First-principles data

compound	space group	case	observed	theory	remark	result
Mn$_{3}$Sb	-	(111)-cut slab, approx. thickness 9 Å, Ni instead of the outermost Mn	-	LDA	-	density of states within about 0.2 eV of the Fermi energy 1.240 states/eV per atom; spin polarisation of the electronic states near the Fermi level -45.48 %; highest spin moment of any atom 2.074 μ_B
Y$_{6}$SiTe$_{3}$S$_{2}$	C2/m, no. 12	neutral sulfur vacancy, 36-site supercell	-	HSE06	-	density of states within about 0.4 eV of the Fermi energy 0.345 states/eV per atom
Y$_{3}$RhPd$_{2}$Sn$_{3}$	P-62m, no. 189	-	-	LDA	doubtful: it includes the strain energy of another functional's geometry	enthalpy of formation -1.0 eV per atom
Co$_{3}$Ag$_{2}$Cu$_{3}$	Cm, no. 8	neutral copper vacancy (next to 3 Ag, 5 Co and 4 Cu), supercell size: 24 atoms, reference: pure elements	-	r2SCAN	-	formation enthalpy 0.9 eV
CaHfIrGa	F-43m	-	-	vdW-DF	doubtful	electron effective mass m* 0.78 m₀
ordered Mg$_{2}$PdGa$_{0.5}$Al$_{0.5}$	P-6m2, no. 187	(11-20)-oriented surface, 10.9 Å thick	-	HSE06	-	calculated E$_{gap}$ 0.0 eV
TiBi4	P4/mcc	(100) surface, 13.9 Å film	-	r2SCAN	doubtful	density of states within about 0.2 eV of the Fermi energy 0.830 states/eV per atom
CaCuBi	P4/nmm, no. 129	-	-	PBEsol	-	calculated E$_{gap}$ 0.0 eV
ordered In$_{0.5}$Ga$_{0.5}$As$_{0.5}$P$_{0.5}$	P1, no. 1	-	-	HSE06	-	enthalpy of formation -0.3 eV per atom
B$_{3}$InSb$_{3}$As	Pmm2, no. 25	-	-	MACE-MPA-0 (machine-learned potential)	doubtful: it relaxed to a cell whose proportions differ from the given one's by over 8%	cell volume per atom 21 Å^3/atom
TiCrC2	P63/mmc	neutral Cr vacancy, 32-atom cell, from the pure elements	-	r2SCAN	-	formation enthalpy 4.8 eV
InAl$_{2}$Sb$_{3}$	Pm, no. 6	-	-	r2SCAN	-	a-axis length 7.712 Å; b-axis lattice constant 4.455 Å; lattice parameter c 10.90 Å
MgNb$_{2}$Ir$_{3}$	P4/mmm, no. 123	(101)-oriented surface, 11.3 Å thick	-	HSE06	-	calculated E$_{gap}$ 0.0 eV
In3Ga2AsSb4	Imm2	(100) surface, 6.7 Å film	-	HSE06	-	calculated smallest valence-to-conduction band gap at the same k-point 0.756 eV
LaCu$_{4}$Ga$_{6}$	P-6m2, no. 187	gallium-site silicon (12-fold site), 1 out of 18	-	r2SCAN	-	density of states within about 0.4 eV of the Fermi energy 0.305 states/eV per atom
NbWMo$_{2}$Se$_{8}$	Imm2, no. 44	-	-	r2SCAN+rVV10	doubtful: the cell's symmetry or starting geometry may have kept it from a lower structure	density of states within about 0.4 eV of the Fermi energy 0.261 states/eV per atom
CdHg3Zn4Te8	Pmm2	neutral Te vacancy (next to 1 Cd, 2 Hg and 1 Zn), 32-atom cell	-	r2SCAN0	-	calculated widest band gap in the vicinity of the Fermi level 1.261 eV; calculated gap between the highest occupied and lowest unoccupied levels 1.261 eV
SbTeS	P-1, no. 2	-	-	PBEsol+D3	-	calculated E$_{gap}$ 0.0 eV
Fr$_{2}$CuF$_{5}$	P4/mmm, no. 123	-	-	PBEsol	doubtful	second-order elastic constant C$_{44}$ 14.67 GPa; VRH Poisson's ratio 0.306
Li2In2SiS6	Cc	neutral In vacancy (site 2 of 2), 44-atom cell	undoped Li2In2SiS6 (Cc): band gap = 3.61 eV (powder)	HSE06	-	calculated widest band gap in the vicinity of the Fermi level 1.915 eV; calculated gap between the highest occupied and lowest unoccupied levels 1.019 eV; total spin moment m$_{s}$ of the cell 1 μ_B; highest spin moment of any atom 0.500 μ_B
ordered In$_{0.4}$Ga$_{0.4}$Al$_{0.2}$N	Cm, no. 8	neutral interstitial nitrogen, 30-site supercell	-	HSE06	doubtful	calculated widest band gap in the vicinity of the Fermi level 0.705 eV
VPd$_{2}$Au	R3m, no. 160	-	-	PBEsol	without LO-TO splitting	highest phonon wavenumber at q = 0 (without LO–TO splitting) 299 cm⁻¹
K$_{2}$Pt	Fm-3m, no. 225	(311)-oriented surface, 11.3 Å thick	-	SCAN	-	E$_{vac}$ − E$_{CBM}$ 2.0 eV
NaAg3ZrS4	P-43m	-	-	PBEsol	-	cell volume per atom 24 Å^3/atom
AgInZrTe$_{3}$	P-1, no. 2	tellurium-site sulfur (3-fold site), 1 out of 18	-	HSE06	doubtful: it includes the strain energy of another functional's geometry	ΔE$_{sub}$ -0.5 eV
TaPd	P4/mmm, no. 123	neutral tantalum vacancy, 32-site supercell	-	r2SCAN	-	mean radial shift ⟨Δr⟩ of the defect's first neighbours (negative if inward) -0.032 Å; maximum change in position of a host atom 0.059 Å
Bi$_{4}$P$_{3}$Se	Pm, no. 6	-	-	HSE06	-	density of states within about 0.4 eV of the Fermi energy 0.282 states/eV per atom
Au$_{3}$Sb$_{2}$	Ibam, no. 72	(010)-oriented surface, 5.7 Å thick	-	HSE06	-	E$_{vac}$ − E$_{F}$ 4.7 eV
MgScCu2Ga2	P-3m1	Au substituting for Cu, 1 in 12	-	r2SCAN	-	density of states within about 0.4 eV of the Fermi energy 0.396 states/eV per atom
layered LiRhO$_{2}$	-	neutral rhodium vacancy, 28-site supercell	-	r2SCAN	-	total spin moment m$_{s}$ of the cell 3 μ_B; highest spin moment of any atom 0.273 μ_B
PdGeSe$_{3}$	C2/m, no. 12	selenium-site antimony (site 1 of 3), 1 out of 18	-	PBEsol	doubtful: it includes the strain energy of another functional's geometry	ΔE$_{sub}$ 1.1 eV
TaTe$_{4}$	C2/c, no. 15	tantalum-site palladium, 1 out of 6	-	N12	doubtful: it includes the strain energy of another functional's geometry	ΔE$_{sub}$ 1.7 eV